First-principles data

[PET-OMat-S (machine-learned potential)] U2Fe2Sn in P4/mbm: cell volume per atom = 17.8 Å³/atom [experimental value: volume 18.34 Å³/atom (diffraction)]
[PET-OMAD-S+D3(BJ) (machine-learned potential)] orthorhombic C2N2Se3 in #62, pressurized to 3 GPa: cell volume per atom = 16.9 Å³/atom [experimental value: C2N2Se3 (Pnma) at ambient pressure: volume 21.99 Å³/atom (diffraction)]
[rev-vdW-DF2] Si9C7 in R3m, at 0.5 GPa: cell volume per atom = 11.6 Å³/atom
[GGA-PBEsol] orthorhombic TaSiC2 in #25: cell volume per atom = 11.4 Å³/atom
[SevenNet-0 (machine-learned potential)] monoclinic AgSO3 in #11 (remark: doubtful: it relaxed to a cell whose proportions differ from the given one's by over 8%): cell volume per atom = 13.4 Å³/atom
[PET-OMat-S (machine-learned potential)] monoclinic Co4PdPt3 in #8: cell volume per atom = 13.4 Å³/atom
[GGA-PBEsol] monoclinic ordered Sc2Te0.75Se2.25 in #5: cell volume per atom = 24.5 Å³/atom
[r²SCAN] hexagonal CaZnSi in #194, (0001) in-plane biaxial strain of -1.5%: cell volume per atom = 20.7 Å³/atom
[r²SCAN] K2NiF4-type Ca2GeO4, +1.5% [110] uniaxial strain: cell volume per atom = 11.8 Å³/atom [experimental value: unstrained Ca2GeO4 (Pnma): volume 14.46 Å³/atom (295 K, diffraction)]
[PET-OMAD-S (machine-learned potential)] orthorhombic ordered In0.8Al0.2P0.2Sb0.8 in #44: cell volume per atom = 31.2 Å³/atom
[GGA-PBEsol] Ta3W3Cr2 in Immm: cell volume per atom = 15.3 Å³/atom
[GGA-PBEsol] monoclinic Ta2Nb7 in #12, pressurized to 4 GPa: cell volume per atom = 17.2 Å³/atom
[HSE12s] Sr2FeO3H in Immm: cell volume per atom = 13.0 Å³/atom
[HSE] rhombohedral KTlI2 in #166, pressurized to 6 GPa: cell volume per atom = 35.1 Å³/atom
[MACE-MPA-0+D3(BJ) (machine-learned potential)] HfZrMoTiO8 in P222, +0.8% uniaxial strain along [010]: cell volume per atom = 10.9 Å³/atom
[GGA-PBEsol] Nb3Si2 in P4/mbm: cell volume per atom = 15.6 Å³/atom